Computed values

With r²SCAN, we obtain for VS in Cmcm a volume of 13.2 Å³/atom. Experiment gives VS (P63/mmc) a volume of 14.21 Å³/atom (diffraction).
Calculations on NiAs-type TiSb in P63/mmc with PBE yield a volume of 22.4 Å³/atom. Measurements on it find a volume of 22.91 Å³/atom (diffraction).
Calculations on ZnMn2Se4 in Fd-3m, cubic with CHGNet 0.3.0 (machine-learned potential) yield a volume of 21.9 Å³/atom.
With SevenNet-0 (machine-learned potential), we obtain for WAlN2 in P3m1, trigonal (under biaxial strain of -1.5% in the (0001) plane) a volume of 11.4 Å³/atom.
Calculations on W2MoReS8 in P3m1 (-2.4% biaxial strain in the (0001) plane) with GFN1-xTB (tight binding) (remark: doubtful: it relaxed to a cell whose proportions differ from the given one's by over 8%) yield a volume of 16.6 Å³/atom.
Calculations on CaSrTi2O6 in Pmm2 (+2.25% uniaxial strain along [100]) with MACE-MPA-0 (machine-learned potential) yield a volume of 12.3 Å³/atom.
With LDA, we obtain for germanium carbide in Imm2, orthorhombic a volume of 13.6 Å³/atom.
Calculations on CsRbMg2Br6 in P-6m2 with PET-MAD-S 1.6+D3(BJ) (machine-learned potential) yield a volume of 31.3 Å³/atom.
Calculations on NbW3O8 in Cmmm, orthorhombic (+3% strain applied along the [001] axis) with PET-OMAD-S (machine-learned potential) (remark: doubtful: the cells may differ in a second way, such as a distortion that only some of them made, so their differences needn't come from the stated change) yield a volume of 11.3 Å³/atom.
Calculations on ilmenite-type ZnSnO3 in R-3 (+1% biaxial strain in the (0001) plane) with PET-OMat-S (machine-learned potential) yield a volume of 12.1 Å³/atom.
With PET-OMAD-S+D3(BJ) (machine-learned potential), we obtain for 2H-WSSe in P63mc, hexagonal (under biaxial strain of -2% in the (0001) plane) a volume of 17.1 Å³/atom.
Calculations on ordered In0.4Ga0.6As in Imm2, orthorhombic with PET-OMAD-S (machine-learned potential) yield a volume of 24.8 Å³/atom.
Calculations on GdCo2GeSi in I4mm with PBE yield a volume of 15.5 Å³/atom.
Calculations on SiSn in P63mc (+1% biaxial strain in the (0001) plane) with CHGNet 0.3.0 (machine-learned potential) yield a volume of 28.0 Å³/atom.
With PBE, we obtain for WTiO4 in Cmmm, orthorhombic a volume of 11.1 Å³/atom.
Calculations on orthorhombic lanthanum vanadite (under biaxial strain of -1% in the (001) plane) with PBE yield a volume of 12.1 Å³/atom. In experiments on unstrained LaVO3 (Pnma), the volume is 12.08 Å³/atom (diffraction).
With PET-OMat-S (machine-learned potential), we obtain for RuNbO4 in Cmmm, orthorhombic (at a pressure of 10 GPa) a volume of 11.1 Å³/atom.
Calculations on Ce2Co2AlAs in P4mm, tetragonal with PET-OMat-S (machine-learned potential) yield a volume of 19.7 Å³/atom.
With SevenNet-0 (machine-learned potential), we obtain for ordered Cd0.5Zn0.5SnO3 in R3, rhombohedral (under biaxial strain of +1% in the (0001) plane) a volume of 12.8 Å³/atom.
Calculations on Pb3P2O8 in C2, monoclinic with PET-OMat-S (machine-learned potential) yield a volume of 15.3 Å³/atom. When Pb3P2O8 (C2/c) is measured, the volume is 13.93 Å³/atom (diffraction).
Calculations on ringwoodite (magnesium orthosilicate) (-1.6% strain applied along the [110] axis) with rigid-ion Morse (force field) yield a volume of 9.6 Å³/atom. Experiment gives unstrained Mg2SiO4 (Fd-3m) a volume of 9.36 Å³/atom (diffraction).
Calculations on ordered Ta0.5Nb0.5N in P-6m2, hexagonal with PET-OMat-S (machine-learned potential) yield a volume of 10.8 Å³/atom.
With LDA, we obtain for ordered Cd1.5Mg0.5CuO3 in P31m, trigonal a volume of 13.4 Å³/atom.
Calculations on Ga2NP in Pm, monoclinic (under biaxial strain of +1% in the (100) plane) with PBEsol yield a volume of 15.6 Å³/atom.